CdTiH$_{3}$F$_{3}$ (Pmmm, #47), under uniaxial strain of -1.2% in the [010] direction
functional: PBEsol
total magnetic moment per atom: 0.05 Bohr magnetons per atom

NiNbO$_{4}$ (nickel niobium oxide) (P2/c, #13)
functional: r2SCAN
total magnetic moment per atom: 0.17 Bohr magnetons per atom

FeNiB$_{2}$ (iron nickel boride) (Amm2, #38)
functional: LDA
total magnetic moment per atom: 0.17 Bohr magnetons per atom

GdYNi$_{2}$P$_{8}$ (gadolinium yttrium nickel phosphide) (I4/mmm, #139)
functional: PBE+U
total magnetic moment per atom: 0.62 Bohr magnetons per atom

Rb$_{2}$AgNiF$_{6}$ (rubidium silver nickel fluoride) (Fm$\bar{3}$m, #225)
functional: r2SCAN
total magnetic moment per atom: 0.10 Bohr magnetons per atom

RbMnTe$_{2}$ (rubidium manganese telluride) (I$\bar{4}$m2, #119)
functional: LDA
total magnetic moment per atom: 1.00 Bohr magnetons per atom

perovskite strontium cobaltite
functional: r2SCAN
total magnetic moment per atom: 0.53 Bohr magnetons per atom
expt.: net moment = 0.5 μB/atom (on a bulk sample)

L21 MnNi$_{2}$Al, under uniaxial strain of +3% in the [001] direction
functional: PBEsol
total magnetic moment per atom: 1.02 Bohr magnetons per atom

Fe6GeSi (P4/mmm), -1% biaxial strain in the (001) plane
functional: r2SCAN
total magnetic moment per atom: 1.90 Bohr magnetons per atom

intermetallic Co$_{5}$Pt$_{2}$Cu (P3m1, #156), +0.5% (0001) biaxial strain
functional: r2SCAN
total magnetic moment per atom: 1.21 Bohr magnetons per atom

Ca$_{3}$TiMn$_{2}$O$_{9}$ (calcium titanium manganese oxide) (P$\bar{3}$m1, #164)
functional: r2SCAN
total magnetic moment per atom: 0.00 Bohr magnetons per atom

B2 NiMn, at 1.5 GPa
functional: PBE
total magnetic moment per atom: 2.20 Bohr magnetons per atom

intermetallic CoFe (Cmmm, #65)
functional: r2SCAN
total magnetic moment per atom: 2.34 Bohr magnetons per atom
expt.: CoFe (ordered CsCl type, Pm-3m): saturation moment per atom = 2.5 μB (298 K, atomically ordered, approximate value)

spinel cadmium chromium sulfide (Fd$\bar{3}$m, #227), ferromagnetic
functional: HSE06
total magnetic moment per atom: 0.86 Bohr magnetons per atom
expt.: CdCr2S4 (spinel, Fd-3m): saturation moment per atom = 0.843 μB

KRbMn$_{2}$F$_{6}$ (potassium rubidium manganese fluoride) (Fm$\bar{3}$m, #225), under biaxial strain of +2.25% in the (001) plane, other dimensions fixed
functional: PBEsol
total magnetic moment per atom: 0.00 Bohr magnetons per atom

TaVSe$_{5}$ (tantalum vanadium selenide) (Pm, #6)
functional: PBE
total magnetic moment per atom: 0.10 Bohr magnetons per atom

ReMoTe4 (P-6m2)
functional: rev-vdW-DF2
total magnetic moment per atom: 0.07 Bohr magnetons per atom

intermetallic MnFeCo$_{3}$Ni$_{3}$ (R$\bar{3}$m, #166), under biaxial strain of +1.6% in the (0001) plane, other dimensions fixed
functional: r2SCAN
total magnetic moment per atom: 1.71 Bohr magnetons per atom

Ti$_{2}$Nb$_{3}$CrN$_{6}$ (titanium niobium chromium nitride) (P3m1, #156), under uniaxial strain of -1% in the [11$\bar{2}$0] direction
functional: WC
total magnetic moment per atom: 0.18 Bohr magnetons per atom

Fe$_{3}$GeS$_{4}$O (P$\bar{6}$m2, #187), +2.4% (0001) biaxial strain
functional: SCAN
total magnetic moment per atom: 1.32 Bohr magnetons per atom

VSSe, freestanding sheet, lattice fixed to that of MoSSe
functional: WC
total magnetic moment per atom: 0.30 Bohr magnetons per atom

Mn$_{6}$AuAlC$_{2}$ (manganese gold aluminum carbide) (P4/mmm, #123)
functional: PBE
total magnetic moment per atom: 1.06 Bohr magnetons per atom

Li$_{3}$CuF$_{6}$ (lithium copper fluoride) (Pna2$_{1}$, #33)
functional: PBE
total magnetic moment per atom: 0.20 Bohr magnetons per atom

VRuNb$_{2}$O$_{8}$ (vanadium ruthenium niobium oxide) (Immm, #71), under biaxial strain of +2% in the (001) plane, other dimensions fixed
functional: PBEsol
remark: doubtful
total magnetic moment per atom: 0.05 Bohr magnetons per atom

TiVO$_{4}$ (titanium vanadium oxide) (Cm, #8), +2.4% (010) biaxial strain
functional: PBEsol+U
total magnetic moment per atom: 0.17 Bohr magnetons per atom

W$_{2}$MnB$_{2}$ (tungsten manganese boride) (P4/mbm, #127)
functional: PBEsol
total magnetic moment per atom: 0.39 Bohr magnetons per atom

Zn$_{2}$FeGaO$_{5}$ (zinc iron gallium oxide) (P6$_{3}$/mmc, #194)
functional: r2SCAN
total magnetic moment per atom: 0.56 Bohr magnetons per atom

Ba2LaO6Ru (C2/m, monoclinic)
functional: mBJ
total magnetic moment per atom: 0.30 Bohr magnetons per atom

YCrO4 (I41/a), -1% biaxial strain in the (001) plane
functional: PBE
total magnetic moment per atom: 0.17 Bohr magnetons per atom

BaCrSTe (Pmm2, #25)
functional: r2SCAN
total magnetic moment per atom: 1.00 Bohr magnetons per atom

CuRh$_{2}$O$_{4}$ (copper rhodium oxide) (Fd$\bar{3}$m, #227)
functional: LDA
total magnetic moment per atom: 0.00 Bohr magnetons per atom

intermetallic YFe$_{3}$ (R$\bar{3}$m, #166), +1.6% (0001) biaxial strain
functional: PBE
total magnetic moment per atom: 1.45 Bohr magnetons per atom
expt.: unstrained YFe3 (R-3m): net moment = 1.22 μB/atom (at a low temperature)